Calculated properties

BiBaSe₂F (P4/nmm), +0.5% uniaxial strain along [110]; DFT-r2SCAN; atomic volume: 27.3 Å³/atom
Ru₃RhCo₃ intermetallic (R3m); DFT-PBEsol; atomic volume: 12.2 Å³/atom
CuAg₃V₄O₁₂ (copper silver vanadium oxide) (Immm), -1.5% biaxial strain in the (001) plane; CHGNet 0.3.0 (machine-learned potential); atomic volume: 10.4 Å³/atom
cubic SrTiO3 (Pm-3m); PBEsol+U; atomic volume: 11.9 Å³/atom [measured: volume = 11.91 Å³/atom (diffraction)]
BaCo₄O₇ (barium cobalt oxide) (P6₃/m); DFT-PBEsol (remark: not the ground state; doubtful); atomic volume: 11.7 Å³/atom
NpIr₂Si₂ (neptunium iridium silicide) (P4/nmm), +2.25% uniaxial strain along [001]; DFT-PBEsol (remark: not the ground state); atomic volume: 16.5 Å³/atom
ordered Mg₀.₂₅Cd₀.₂₅Zn₀.₅O (Pm), +1% biaxial strain in the (010) plane; DFT-PBEsol; atomic volume: 13.0 Å³/atom
Fe₃Co₃Ni₂ intermetallic (Immm); DFT-r2SCAN; atomic volume: 11.2 Å³/atom
W3GaC2 (P63/mmc), -1.6% biaxial strain in the (0001) plane; PET-MAD-S 1.6 (machine-learned potential); atomic volume: 12.2 Å³/atom
Hf₅SnN₈ (hafnium tin nitride) (F4̄3m); DFT-HSE06; atomic volume: 13.2 Å³/atom
C₁₄H₁₈Br₂At₂N₂ (P1̄), +1.5% uniaxial strain along [100]; DFT-r2SCAN; atomic volume: 13.4 Å³/atom
ZnCu₂GeSTe₃ (Amm2), at 6 GPa; WC; atomic volume: 23.1 Å³/atom
C₃H₆NSb (C2/c), at 1 GPa; rVV10; atomic volume: 11.0 Å³/atom [measured: C3H6NSb (C2/c) at ambient pressure: volume = 12.48 Å³/atom (173 K, diffraction)]
ordered K₀.₂Na₀.₈Cl (Immm); PET-OMat-S (machine-learned potential); atomic volume: 25.1 Å³/atom
MoPt₂Cd intermetallic (P4/mmm); DFT-HSE06; atomic volume: 15.9 Å³/atom
Ag₇Cu intermetallic (P4/mmm); EAM (force field); atomic volume: 16.4 Å³/atom
AsSeO (I4/mmm); DFT-r2SCAN; atomic volume: 16.6 Å³/atom
RhNiCu₂Al₄ intermetallic (Imm2); SevenNet-0 (machine-learned potential) (remark: doubtful: it relaxed to a cell whose proportions differ from the given one's by over 8%); atomic volume: 13.1 Å³/atom
InPd₆Te (indium palladium telluride) (P4/mmm); DFT-PBEsol; atomic volume: 15.9 Å³/atom
SrCa₃MgIn₃ intermetallic (R3̄m), R-3m order with 25% unlike pairs; DFT-PBEsol; atomic volume: 28.9 Å³/atom
CdBa₂SeO₆ (Fm3̄m); DFT-HSE06; atomic volume: 13.6 Å³/atom
CuSnSb₂ (copper tin antimonide) (I4̄2d), -0.75% biaxial strain in the (001) plane; DFT-r2SCAN; atomic volume: 29.4 Å³/atom
BaPtGe (barium platinum germanide) (P2₁3), -3% biaxial strain in the (001) plane; DFT-PBEsol; atomic volume: 24.9 Å³/atom [measured: unstrained BaPtGe (P213): volume = 25.59 Å³/atom (diffraction)]
YTiVIr₂ intermetallic (I4̄m2); PET-OMAD-S (machine-learned potential); atomic volume: 18.1 Å³/atom
face-centered cubic Pd; DFT (LDA); atomic volume: 14.2 Å³/atom [measured: volume = 14.71 Å³/atom (diffraction)]
Al₂Zn₃S₅Se (R3); SevenNet-l3i5 (machine-learned potential); atomic volume: 21.9 Å³/atom
BeMg₃Te₄ (beryllium magnesium telluride) (P4̄m2); DFT-r2SCAN; atomic volume: 30.7 Å³/atom
Zn₄FePtScLa (Amm2); DFT-HSE06 (remark: doubtful); atomic volume: 18.9 Å³/atom
Fe2Pt2Ni3 (Cmmm), +1% uniaxial strain along [100]; EAM (force field); atomic volume: 11.8 Å³/atom
ordered MgS₀.₂₅Se₀.₅Te₀.₂₅ (C222); PET-OMat-S (machine-learned potential); atomic volume: 27.6 Å³/atom
WCrNi (Imma), -1% biaxial strain in the (010) plane; optPBE-vdW; atomic volume: 12.6 Å³/atom
IrAl₅ intermetallic (P4/mmm); DFT-r2SCAN; atomic volume: 15.3 Å³/atom